1. Na₂SrGeS₄ (I4̄2m, No. 121): r²SCAN cell volume per atom 24.0 Å3/atom [measured: Na2SrGeS4 (R3c): volume = 23.15 Å³/atom (296 K, diffraction)]
2. Nd2CuO4-type La₂PdO₄, at 8 gigapascals: GGA-PBE cell volume per atom 14.2 Å3/atom [measured: La2PdO4 (I4/mmm) at ambient pressure: volume = 14.82 Å³/atom (diffraction)]
3. Li2Mg (Fd-3m): GGA-PBEsol E_form -0.01 eV atom⁻¹
4. Ca₂MnFeSi₂ (P4̄m2, No. 115): GGA-PBEsol a 3.875 angstrom, c-axis length 7.486 angstrom, mass density 3.650 g/cm^3, average nearest-neighbor distance ⟨d_NN⟩ 2.547 angstrom, shortest Ca–X distance (X in the first shell) 2.962 angstrom, distance from calcium to the furthest atom in its first coordination sphere 3.112 angstrom
5. SnGeTi₂O₈ (P3, No. 143), at 6 gigapascals: r²SCAN a 5.062 angstrom, c-axis length 9.758 angstrom, mass density 3.183 g/cm^3, average nearest-neighbor distance ⟨d_NN⟩ 1.769 angstrom, shortest O–X distance (X in the first shell) 1.701 angstrom, distance from oxygen to the furthest atom in its first coordination sphere 1.927 angstrom
6. Nb2CP (P63/mmc): WC (remark: doubtful: it includes the strain energy of another functional's geometry) E_form -0.91 eV atom⁻¹
7. Ga₂B₂N₃P (Pmm2, No. 25), at 2 gigapascals: LDA m_e* 0.39 m_e
8. CaCd₂As₂ (P3̄m1, No. 164), using the CaCd₂P₂ cell parameters: GGA-PBEsol average nearest-neighbor distance ⟨d_NN⟩ 2.691 angstrom, As-site bond length averaged over the 7 nearest neighbours 2.779 angstrom
9. ZnGa₂S₄ (R3m, No. 160): r²SCAN+D3(BJ) total energy with respect to the I4̄ structure 148.0 meV/atom
10. B2 ScCd: PET-OMat-S (machine-learned potential) cell volume per atom 22.3 Å3/atom
11. WVO₄ (Pmma, No. 51), FM state: GGA-PBE E_form -1.99 eV atom⁻¹
12. In₄Se₃S (R3m, No. 160), at 2 gigapascals: PBE+D3(BJ) a 3.966 angstrom, c-axis length 47.48 angstrom, mass density 5.609 g/cm^3, average nearest-neighbor distance ⟨d_NN⟩ 2.611 angstrom, shortest In–X distance (X in the first shell) 2.545 angstrom, distance from indium to the furthest atom in its first coordination sphere 2.765 angstrom
13. Si₂CGe (Pmn2₁, No. 31), +3.6% shear deformation between [001] and [010]: vdW-DF-cx N(E) within ~0.2 eV of E_F 0.131 states/eV per atom
14. Hf₂CoNiSi₂ (R3m, No. 160): PET-OMat-S (machine-learned potential) (remark: without LO-TO splitting) highest phonon wavenumber at q = 0 (without LO–TO splitting) 294 1/cm
15. LuTaO₄ (Immm, No. 71): MACE-MPA-0+D3(BJ) (machine-learned potential) bulk modulus 192 GPa
16. Hf₂ZrTiO₈ (Pmm2, No. 25): LDA m_e* 1.30 m_e
17. Al₄N₃P (P4̄3m, No. 215): r²SCAN empirically estimated Vickers hardness 14.55 GPa, longitudinal acoustic velocity (polycrystalline average) 9.880 km s⁻¹, transverse acoustic velocity v_T in polycrystalline form 5.686 km s⁻¹, elastic-constant Debye temperature T_D 807.8 K
18. Ga₂TeSe (P6̄m2, No. 187): rev-vdW-DF2 E_form -0.42 eV atom⁻¹
19. Ge₂SbAlS₅, sheet, +0.8% in-plane biaxial strain: GGA-PBEsol (remark: doubtful) electron affinity χ 4.25 eV
20. Zr₂TiNbC₂Si₂ (Pmm2, No. 25), -0.8% (010) biaxial strain: r²SCAN a 3.103 angstrom, b 5.989 angstrom, c-axis length 6.546 angstrom, mass density 5.507 g/cm^3, average nearest-neighbor distance ⟨d_NN⟩ 2.295 angstrom, shortest C–X distance (X in the first shell) 2.141 angstrom
21. BaBiS2F (P4/nmm): PBE+D3(BJ) (remark: without LO-TO splitting) highest phonon wavenumber at q = 0 (without LO–TO splitting) 361 1/cm
22. 4H-Ag, (0001) in-plane biaxial strain of +2.4%, no out-of-plane cell relaxation: r²SCAN N(E) within ~0.2 eV of E_F 0.265 states/eV per atom, Fermi-surface average of v_F 14.12 10⁵ m/s
23. SrIn₂TiO₆ (R32, No. 155), using the SrLa₂TiO₆ cell parameters: AM05 m_e* 0.45 m_e
24. Pd₃AgAuIn (P3m1, No. 156): GGA-PBEsol cell volume per atom 16.1 Å3/atom